Computed values

With DD-RSH-CAM, we obtain for orthorhombic InO4Ta (space group Cmmm) a computed Eg^dir of 5.113 eV.

Calculations on trigonal Al2AsBP2 (space group P3m1) (-0.5% biaxial strain in the (0001) plane) with DFT-LDA yield a computed Eg^dir of 1.338 eV.

Calculations on CsLiI2 (space group P4/nmm) (-3% uniaxial strain along [001]) with GW (G0W0 from r2SCAN) yield a computed Eg^dir of 6.247 eV.

With WC, we obtain for tetragonal O8ScV2Y (space group I-4) (+1.5% biaxial strain in the (001) plane, other dimensions held) a computed Eg^dir of 2.513 eV.

With mBJ, we obtain for rhombohedral S2Sb2SnTe2 (space group R3m) (+0.8% uniaxial strain along [1-100]) a computed Eg^dir of 0.159 eV.

Experiment gives As2BaCd2 (CaAl2Si2-type trigonal, P-3m1) at ambient pressure a band gap of 0.4 eV (ceramic, four-probe electrical resistivity versus temperature). With r2SCANh, we obtain for CaAl2Si2-type As2BaCd2 (at 1 GPa) a computed Eg^dir of 1.212 eV.

As measured, S2W (R3m) has a smallest direct gap of 2.06 eV (3R, 77 K, A exciton transition energy, exciton binding not added). With HSE06+D3, we obtain for rhombohedral S2W a computed Eg^dir of 2.401 eV.

Calculations on CdI2-type S2Si (space group P-3m1) (+1.5% uniaxial strain along [11-20]) with N12 yield a computed Eg^dir of 2.111 eV.